Compound	Symmetry	Case	Functional	Remark	Result	measured
BaBO₃	P1	-	HSE	-	calculated direct gap E_g,dir 5.722 eV	-
ZrNH	F-43m	-	r²SCAN	-	cell length a 5.008 angstrom; ρ 5.618 g/cc; mean nearest-neighbor separation 2.169 angstrom	-
Mn₂Fe₂N	P4/mmm	-	MACE-MPA-0 (machine-learned potential)	-	highest Gamma-point phonon wavenumber of the calculated cell 606.7 cm-1; enthalpy of mixing ΔH_mix from the Pm-3m end members Mn₄N and Fe₄N 25.28 meV per atom	-
RuPd₂PtGe₂	P-4m2	-	r2SCAN+rVV10	-	electronic DOS in a window of about ±0.4 eV centered on the Fermi energy 0.676 states/eV per atom	-
HfNb3CN3	Amm2	-	SevenNet-l3i5 (machine-learned potential)	-	lowest zone-center optical phonon frequency (negative if imaginary) 101.7 cm-1	-
SrAl₂O₄	C2	(010)-plane biaxial strain: +1.5%, cell clamped out of plane	DFT-LDA	-	calculated band-gap energy 3.89 eV	unstrained SrAl2O4 (P21): optical gap = 6.5 eV (onset of fundamental absorption in VUV spectra)
CdNSe₃	R-3	-	optB88-vdW	-	electronic DOS in a window of about ±0.4 eV centered on the Fermi energy 0.214 states/eV per atom	-
ordered V₂Te₀.₂₅Se₀.₇₅	I4mm	-	rVV10	-	electronic DOS in a window of about ±0.4 eV centered on the Fermi energy 0.864 states/eV per atom; G_H 31.43 GPa; Young's modulus E in the Hill approximation 82.04 GPa; highest Gamma-point phonon wavenumber of the calculated cell 314.6 cm-1; enthalpy of mixing ΔH_mix from the P4/nmm end members V₂Se and V₂Te 0.964 meV per atom; Poisson's ratio ν_H in the Hill approximation 0.305	-
ZrNb₃C₂P₂	P3m1	-	PET-MAD-S 1.6 (machine-learned potential)	-	G_H 121.4 GPa; Young's modulus E in the Hill approximation 300.7 GPa; C11 308.1 GPa; C12 111.5 GPa; C13 131.8 GPa; C33 366.3 GPa	-
ordered Cd₀.₇₅Hg₀.₂₅S₀.₂₅Te₀.₇₅	Pm	-	r²SCAN	without LO-TO splitting	highest phonon wavenumber at q = 0 (without LO–TO splitting) 242 cm-1	-
MgPdZn2	P4/mmm	-	HISS	-	average volume per atom 15.2 Å^3/atom	-
GaAl₂N₃	P-3m1	-	HSE06+BSE	-	index of refraction at 589 nm (excitons included) 2.444	GaAl2N3 (alloy, P63mc): refractive index = 2.174 (film, in the basal plane, prism coupling at 632.8 nm)
In₄NAs₃	Amm2	-0.75% (001) biaxial strain	GGA-PBEsol	-	electronic DOS in a window of about ±0.2 eV centered on the Fermi energy 0.169 states/eV per atom; strain energy 0.578 meV per atom; average in-plane normal stress (+ tensile, − compressive) -0.494 GPa	-
LaAuCdSb2	P3m1	-	vdW-DF3-opt2	-	incompressibility 53 GPa	-
CdIn2GeO6	R-3	-	GGA-PBEsol	doubtful	mean clamped-ion dielectric constant 5.096; direction-averaged lattice contribution to the thermal conductivity at 300 K 5.665 W/m·K; lattice thermal conductivity κ_⊥ (normal to c) at 300 K 5.845 W/m·K; κ_ph ∥ c at 300 K 5.306 W/m·K; directionally averaged lattice thermal conductivity at 300 K without isotope scattering 5.693 W/m·K; directionally averaged long-wavelength refractive index 2.257	-
ordered AuPSe₁.₅S₀.₅	Cm	-	r2SCAN+D3(BJ)	doubtful: the cell and its end members may not have kept one structure	enthalpy of mixing ΔH_mix from the Pm end members AuPS₂ and AuPSe₂ 17.98 meV per atom	-
Y2Cl3I3	P-6	-	HSE	-	calculated band-gap energy 3.32 eV	-
ordered Ga₀.₂₅Al₀.₇₅As₀.₂₅Sb₀.₇₅	R3m	uniaxial [1-100] strain of +3%	GGA-PBEsol	without LO-TO splitting	highest phonon wavenumber at q = 0 (without LO–TO splitting) 346 cm-1	-
Ba₄PBr₅	Immm	-	r²SCAN	doubtful	orientationally averaged effective hole mass (harmonic average) 2.833 m_0	-
ScBi₃Se₆	R3m	-	r2SCAN+D3(BJ)	-	calculated direct gap E_g,dir 1.001 eV	-
Zr2TaRh9	P-3m1	-	GGA-PBEsol	-	incompressibility 255 GPa	-
InGeTe	R-3m	in the InSnTe lattice	rVV10	-	electronic DOS in a window of about ±0.2 eV centered on the Fermi energy 0.112 states/eV per atom	-
LiF₂H	P6₃/mmc	-	PET-MAD-S 1.6 (machine-learned potential)	-	average volume per atom 8.3 Å^3/atom	-
ScInPbCl₆	P312	-	DFT-LDA	doubtful: it relaxed to a cell whose proportions differ from the given one's by over 8%	C13 16.88 GPa; C33 22.23 GPa; C44 8.07 GPa; Poisson's ratio ν_H in the Hill approximation 0.398; speed of sound (longitudinal, polycrystalline) 2.858 km s⁻¹; transverse acoustic velocity v_T in polycrystalline form 1.175 km s⁻¹	-
rhombohedral Bi	R-3m	+0.8% biaxial strain in the (11-20) plane	HSE	-	average volume per atom 36.4 Å^3/atom	unstrained Bi (R-3m): volume = 34.99 Å³/atom (4 K, diffraction)
InAl₄N₂As₃	R3m	in the InGa₄N₂As₃ lattice	DFT-LDA	-	electronic DOS in a window of about ±0.2 eV centered on the Fermi energy 0.072 states/eV per atom	-
ordered Hf₀.₅ZrTi₀.₅N	Amm2	-	HSE	-	average volume per atom 14.8 Å^3/atom	-
Ba4TeS3	Pm-3m	-	PET-OMAD-S+D3(BJ) (machine-learned potential)	-	direction-averaged lattice contribution to the thermal conductivity at 300 K 3.104 W/m·K; directionally averaged lattice thermal conductivity at 300 K without isotope scattering 3.122 W/m·K	-
Hf₃BN₂	Immm	-1.5% (001) biaxial strain	GGA-PBEsol	-	electronic DOS in a window of about ±0.2 eV centered on the Fermi energy 0.247 states/eV per atom; strain energy 9.330 meV per atom; average in-plane normal stress (+ tensile, − compressive) -8.383 GPa	-
TiNb₂Si₂C₅	P3m1	-	r²SCAN	-	formation energy per atom -0.15 eV per atom	-
HfRu₂In	P4/mmm	-	PET-OMat-S (machine-learned potential)	-	lowest zone-center optical phonon frequency (negative if imaginary) 101.1 cm-1	-
NbPtMo2S8	P-6m2	-	DFT-LDA	doubtful: it includes the strain energy of another functional's geometry	formation energy per atom -0.87 eV per atom	-